Simulation summary

HSE06 run on HgSi2O4 [R-3m] finished: calculated E_g = 3.03 eV
G₀W₀@r2SCAN run on Zn3V2O8 [P-1] finished: minimum direct G0W0 band gap (r2SCAN starting point) = 4.78 eV, difference between the direct and fundamental band gaps (G0W0 from r2SCAN) = 0.18 eV; vs measured: Zn3V2O8 (Cmce): band gap = 2.96 eV (powder, UV-vis absorption edge with integrating sphere)
r2SCAN run on Eu2Pa2O7 [Fd-3m] (remark: the magnetic order is undecided) finished: site magnetic moment (max.) = 6.49 μ_B, magnetisation μ_0M = 0.87 T, magnitude of the spin polarisation P at the Fermi energy = 80 %, ferromagnetic stabilization energy relative to the lowest competing magnetic order = 3 meV per magnetic atom
r2SCAN+rVV10 run on CdTeI6 [R-3] finished: total magnetic moment per atom = 0.00 Bohr magnetons per atom
r2SCAN run on MgPtCd [F-43m] finished: calculated E_g = 0.00 eV
r2SCAN run on Sc5Mg2Hf2Ga4B16 [P-6m2] finished: density ρ = 5.42 g/cm^3, energy above the lowest-energy combination of other phases = 28 meV per atom, cohesive energy = 5.77 eV atom⁻¹, DOS at E_F = 0.22 per eV per atom
r2SCAN+rVV10 run on lithium aluminum disulfide [R-3m], (10-14) surface plane finished: valence band maximum below the vacuum level = 5.97 eV
evGW0 run on SrMg2As2 [P-3m1] finished: calculated E_g = 2.51 eV
r2SCAN run on GaReO5 [P212121] finished: heat of formation = -1.77 eV atom⁻¹
r2SCAN run on RbCa2Th2Ti4VO16 [C2/c] finished: heat of formation = -3.40 eV atom⁻¹
r2SCAN+rVV10 run on Ga15PbSnSb15 [R3m] finished: heat of formation = -0.17 eV atom⁻¹
r2SCAN run on MnRhTe [F-43m] finished: density ρ = 8.20 g/cm^3, energy above the lowest-energy combination of other phases = 31 meV per atom, cohesive energy = 4.10 eV atom⁻¹, DOS at E_F = 0.43 per eV per atom
RPBE run on Zr2OsPd2Cd2 [I4/mmm], (0 0 1) surface plane, slab: large finished: *CO adsorption energy ΔE from RPBE = -0.01 eV
r2SCAN run on Nb3V7O20 [P1], (010) surface finished: γ_surf = 0.99 J/m^2
r2SCAN+rVV10 run on PbO [Aem2] finished: average volume per atom = 19.1 Å³/atom; vs measured: PbO (P4/nmm): volume = 19.65 Å³/atom (30 K, diffraction)
r2SCAN run on NaCaLa4Pt6As6 [C2] finished: rigidity modulus = 33 GPa, tensile modulus = 90 GPa